Calculated properties

When ZnPt2Rh [Cmmm, No. 65] is calculated with rev-vdW-DF2, the K0 is 228 GPa.

When L12 AlNi3 (-1% strain applied along the [001] axis) is calculated with PET-OMat-S (machine-learned potential), the total energy per atom referenced to zero strain is 0.437 meV atom⁻¹ and the uniaxial stress (tension positive) is -1.213 GPa.

We ran BEEF-vdW on SrIn4 [I4/mmm] and found that its V/N is 32 A^3/atom.

When Cd2Mg5S7 [R3m] is calculated with GGA-PBEsol, the electron effective mass m* is 0.22 mₑ.

When La2AsSe [P4/mmm, No. 123] is calculated with HSE, the D(E) averaged from about 0.2 eV below to about 0.2 eV above EF is 0.296 states/eV per atom, the avg. Fermi velocity vF is 8.363 10⁵ m/s, the polycrystalline shear modulus in the Voigt-Reuss-Hill approximation is 43.15 GPa, the polycrystalline Young's modulus (Hill) is 108.3 GPa, the elastic tensor component C11 is 127.2 GPa and the elastic tensor component C12 is 70.07 GPa.

We ran HSE on Cs2ZnCl4 [I4/mmm] and found that its V/N is 32 A^3/atom.

We ran r²SCAN on Al2Zn4Ba2SiGe [Amm2, No. 38] and found that its avg. distance from Si to its 5 NNs is 2.586 Å.

When Ruddlesden–Popper Sr3Ti2O7 [I4/mmm] (+0.75% shear strain between [100] and [001]) is calculated with r²SCAN, the ε(0) is 128. Experiment gives unstrained Sr3Ti2O7 (Ruddlesden-Popper n=2, I4/mmm) a static permittivity of 57.9 (ceramic, 300 K, dielectric measurement).

When half-Heusler TaFeSb [F-43m] (+0.8% biaxial strain in the (111) plane) is calculated with MS1, the total energy per atom referenced to zero strain is 2.114 meV atom⁻¹ and the half-trace of the in-plane stress tensor (compression negative) is 2.535 GPa.

When In4GaSb3Te3 [Pmm2] is calculated with HSE (remark: doubtful: it includes the strain energy of another functional's geometry), the energy of mixing ΔE_mix (reference states: Ga5Sb3Te3 and In5Sb3Te3, both in space group Pmm2) is -0.372 meV atom⁻¹.

We ran HSE06+D3(BJ) on Sb4Se3 [R-3m, No. 166] (-2% strain applied along the [1-100] axis) and found that its calculated VBM–CBM gap is 0.0 eV.

We ran HSE06+D3 on SO2Cl2 [Fdd2, No. 43] (under an applied pressure of 4 GPa) (remark: doubtful: it relaxed to a cell whose proportions differ from the given one's by over 8%) and found that its lowest ω_opt(Γ) (< 0 if imaginary) is -52.99 cm-1.

When IrGe [Pnma, No. 62] is calculated with rSCAN, the D(E) averaged from about 0.2 eV below to about 0.2 eV above EF is 0.513 states/eV per atom.

We ran GGA-PBEsol on Mo6Nb [R-3m, No. 166] and found that its lowest ω_opt(Γ) (< 0 if imaginary) is 177.5 cm-1.

We ran r2SCAN+D3(BJ) on Ga4Se3S [P63mc] (+1.2% biaxial strain in the (0001) plane) and found that its total energy per atom referenced to zero strain is 2.710 meV atom⁻¹ and its half-trace of the in-plane stress tensor (compression negative) is 1.490 GPa.

We ran GGA-PBEsol on Mg3BeTe3S [Cm, No. 8] and found that its hole effective mass (harmonic mean over directions) is 0.431 mₑ, its polycrystalline shear modulus in the Voigt-Reuss-Hill approximation is 17.27 GPa, its polycrystalline Young's modulus (Hill) is 46.05 GPa, its Poisson's ratio (Voigt–Reuss–Hill average) is 0.333 and its longitudinal sound velocity vl (polycrystalline) is 4.275 km s⁻¹.

We ran GGA-PBEsol on TiGeP2O [Cc] (remark: doubtful: this method may have relaxed the cell to another structure than the given one) and found that its K0 is 17 GPa.

When CrTiSi3C5 [P3m1] (-0.5% biaxial strain in the (0001) plane) is calculated with CHGNet 0.3.0 (machine-learned potential), the total energy per atom referenced to zero strain is 0.480 meV atom⁻¹ and the half-trace of the in-plane stress tensor (compression negative) is -0.945 GPa.

We ran r2SCAN+rVV10 on NiFe2Mn2 [I4mm, No. 107] and found that its magnetic moment per atom is 2.8 μ_B/atom.

When InAl2NP2 [Imm2] (+3% biaxial strain in the (001) plane) is calculated with HSE, the calculated direct band gap is 1.774 eV.

We ran DFT-LDA on ZnCu2SiSe4 [I-42m, No. 121] and found that its calculated direct band gap is 0.425 eV. As measured, ZnCu2SiSe4 (wurtz-stannite, Pmn21) has a smallest direct gap of 2.35 eV (300 K).

When Ga3In2P3TeSe2 [Pmm2, No. 25] is calculated with GGA-PBEsol, the V/N is 25 A^3/atom.

We ran r²SCAN on GaZn3Mn4Ge4 [Amm2, No. 38] and found that its magnetic moment per atom is 0.8 μ_B/atom.

When GaNiTi2 [P4/mmm, No. 123] is calculated with MACE-MPA-0 (machine-learned potential), the V/N is 14 A^3/atom.